DFT results

optB86b-vdW gives CoNi (R-3m) a net magnetic moment μ of 1.12 μB/atom. Experiment gives CoNi (alloy, Fm-3m) a saturation moment per atom of 1.235 μB (magnetic induction).

PBEsol gives FI3Li2V (Immm, #71) a net magnetic moment μ of 0.43 μB/atom.

optB88-vdW predicts that Co2NbZn (Fm-3m, #225) ((001)-plane biaxial strain: +1.2%) has a net magnetic moment μ of 0.23 μB/atom.

HSE06 gives Fe3IrSc2 (R-3m, #166) a net magnetic moment μ of 1.20 μB/atom.

PBEsol predicts that Cr2Pt3 (I4/mmm) (on the lattice of V2Pt3) (remark: doubtful) has a net magnetic moment μ of 0.19 μB/atom.

PBEsol+SOC predicts that Fe4PdPt3 (I4/mmm, #139) has a net magnetic moment μ of 1.64 μB/atom.

WC predicts that CeHS (P63/mmc, #194) (same cell size and shape as CeSeH) has a net magnetic moment μ of 0.33 μB/atom.

r2SCAN+SOC gives SSe3SnV (Cm, #8) (same cell size and shape as ZrSnSSe3) a net magnetic moment μ of 0.17 μB/atom.